crystal	space group	case	theory	remark	result	lab value
Mg2YN	R-3m	-	HSE06	-	ΔEf -0.28 eV per atom	-
H5NF2	Imm2	-	DD-PBE0	-	calculated bandgap energy 13.02 eV	-
CuNiGe3O8	Cm	-1.5% isotropic strain within the (100) plane	HISS	-	V/N 9.9 A^3/atom	-
BaVF6	R-3m	-	AM05	-	lowest ω_opt(Γ) (< 0 if imaginary) -61.35 cm^-1	-
ordered GaP0.2As0.8	I-4m2	+1.6% isotropic strain within the (001) plane	HSE06	-	a-axis lattice constant 4.050 angstrom; c lattice constant 27.81 angstrom; mass density 4.944 g cm⁻³; average nearest-neighbor distance 2.451 angstrom; distance from gallium to the closest atom in its first coordination shell 2.414 angstrom; longest Ga bond length in the first coordination shell 2.468 angstrom	-
K2SeSO8	P1	-	HSE06	doubtful: it relaxed to a cell whose proportions differ from the given one's by over 8%	calculated bandgap energy 6.00 eV	-
LiSn2Br5	P1	-	PBEsol	-	ΔEf -1.06 eV per atom	-
GaAlAsBi	Pmc21	-	r2SCAN	-	ΔEf -0.22 eV per atom	-
AuAlSe2	P42/m	-	LDA	-	elastic modulus C13 10.17 GPa; elastic modulus C33 63.41 GPa; elastic modulus C44 4.71 GPa; ν (Hill average) 0.332; polycrystalline longitudinal elastic wave velocity vl 2.262 km s⁻¹; polycrystalline transverse sound velocity 1.135 km s⁻¹	-
CaHgBr2	R-3m	-	LDA	-	directionally averaged hole effective mass (harmonic mean) 1.719 m_0; arithmetic mean of the Voigt and Reuss shear moduli 7.91 GPa; Young's modulus E in the Hill approximation 20.45 GPa; elastic modulus C11 32.08 GPa; elastic modulus C12 8.77 GPa	-
Sn3Te2Se	R32	-	optB88-vdW	-	V/N 32.7 A^3/atom	-
SrAg2GaIn	Imm2	-	PET-OMAD-S (machine-learned potential)	doubtful: it relaxed to a cell whose proportions differ from the given one's by over 8%	V/N 22.7 A^3/atom	-
Y2PS	C2/m	-	r2SCAN	-	DOS within ~0.4 eV of EF 0.322 states/eV per atom; frequency of the highest optical mode at Γ in the computed cell 325.8 cm^-1	-
SrCu3Zn2	P6/mmm	-	optB88-vdW	-	ΔEf -0.21 eV per atom	-
BeTe	P42/mnm	-2% uniaxial strain along [110]	r2SCAN+D4	-	V/N 23.3 A^3/atom	-
Al4PAs2Sb	R3m	-	SOGGA	-	K0 70 GPa	-
SrAuGe3	I4mm	-	HISS	-	K0 75 GPa	-
Zr2Si	I4/mcm	under biaxial strain of +1.6% in the (001) plane, other dimensions fixed	r2SCAN	-	lowest ω_opt(Γ) (< 0 if imaginary) 144.4 cm^-1	-
Cs2AgBiCl6 double perovskite	Fm-3m	under biaxial strain of -2.4% in the (001) plane, other dimensions fixed	PBEsol	without LO-TO splitting	highest-frequency Γ mode without LO–TO splitting 300 cm^-1	unstrained Cs2AgBiCl6 (Fm-3m): highest zone-centre phonon 280 cm⁻¹ (single crystal, Raman spectroscopy at 532 nm)
CsBrCl	C2/m	-	PBEsol	-	V/N 40.0 A^3/atom	-
InAlSe3	C2/m	3 GPa	SevenNet-l3i5+D3(BJ) (machine-learned potential)	-	V/N 23.4 A^3/atom	-
Ag2WS4	I-42m	-	LDA	-	V/N 21.7 A^3/atom	-
ordered Zr0.5Ti0.5Al3	P4/mmm	-	MACE-MPA-0 (machine-learned potential)	-	V/N 16.4 A^3/atom	-
Mn3Pb	Pm-3m	-	HISS	not the ground state	V/N 20.8 A^3/atom	-